Ruddlesden–Popper SrDy2Al2O7: calculated and measured properties

Shear modulus
- calculated, DFT (r2SCAN): 121 GPa
- lab: 109 GPa (polycrystal, sound velocity)

Mean speed of sound
- calculated, DFT (r2SCAN): 4.52 km/s
- lab: 4.547 km/s (polycrystal, 96.2% dense, ultrasonic)